DFT results

LDA gives Cd8S7Se in P3m1 (+4.5% uniaxial strain along [1-100]) an energy relative to the unstrained cell of 8.121 meV/atom and a uniaxial stress, positive in tension of 2.452 GPa.
PBE predicts that AlGaTi2 in Cmmm has a volume of 16.0 Å³/atom.
SCAN gives a sheet of TaMoS2Se2 a computed band gap of 0.00 eV.
PBE predicts that Pb8S2Se3Te3 in Pmm2 (+2% uniaxial strain along [001], other dimensions held) (remark: doubtful) has a hole mass (harmonic mean over directions) of 0.352 m_e.
PBEsol gives SnPb2Hg in Cm (at 6 gigapascals) a volume of 25.0 Å³/atom.
EAM (force field) gives Ti2Co3Al3 in P-4m2 (remark: without LO-TO splitting) a highest zone-center phonon of 328 cm-1.
AM05 predicts that NiAs-type MnAs has a magnetic moment of 1.20 μB/atom. Measurements on it find a saturation moment per atom of 1.7 μB (hexagonal NiAs-type, single crystal, 0 K, magnetization).
PBE gives pyrite-type RuS2 in Pa-3 (-4.5% [111] uniaxial strain) a lattice constant a of 5.613 Å, a density of 6.218 g/cm³, a mean distance to the nearest neighbour of 2.241 Å, a shortest distance from Ru to its first shell of neighbours of 2.321 Å, a longest distance from Ru to its first shell of neighbours of 2.384 Å and a mean transverse strain of 1.331 %. Measurements on unstrained RuS2 (pyrite, Pa-3) find a = 5.59 Å and a density of 6.248 g/cm³ (298 K, X-ray diffraction).